DFT results

cubic cadmium indium sulfide
functional: B3LYP
volume: 24.2 Å³/atom
lab value: volume = 22.48 Å³/atom (diffraction)